At the r²SCAN level, CoN5Zr4 (space group No. 87) (ferromagnetic) shows a total magnetic moment per atom of 0.2 μB per atom.
According to PBEsol+SOC, MgNi5Sn (space group No. 123) (with the lattice vectors of MgPd5Sn) has a total magnetic moment per atom of 0.2 μB per atom.
According to TM, AlB2Fe2 (space group No. 65) has a total magnetic moment per atom of 0.5 μB per atom. In experiments on AlB2Fe2 (Cmmm), the net moment is 0.48 μB/atom (at 2 K, by magnetometry, on a single crystal).
According to optPBE-vdW, CaMnO2 (space group No. 123) (ferromagnetic alignment) has a total magnetic moment per atom of 0.9 μB per atom.
According to r²SCAN, Ni7Pd2 (space group No. 162) has a total magnetic moment per atom of 0.7 μB per atom.
At the PBEsol+SOC level, Ti2Pd4Ni2B (space group I4/mmm) shows a total magnetic moment per atom of 0.3 μB per atom.
According to LDA+U, KGdTe4 (space group P4/nbm) has a total magnetic moment per atom of 1.2 μB per atom.
At the PBEsol level, Pd9NiSb2 (space group P4/mmm) shows a total magnetic moment per atom of 0.1 μB per atom.